{"compound": "Mn-Pt compound Mn3Pt", "space_group": "P63/mmc", "system": "(0001) surface, film 4.0 angstroms in thickness", "method": "revPBE", "remark": "doubtful", "calculated band gap E_g [eV]": 0.0, "experimental value": "bulk Mn3Pt (cubic L1_2, Pm-3m): band gap 0 eV (metallic, no gap)"}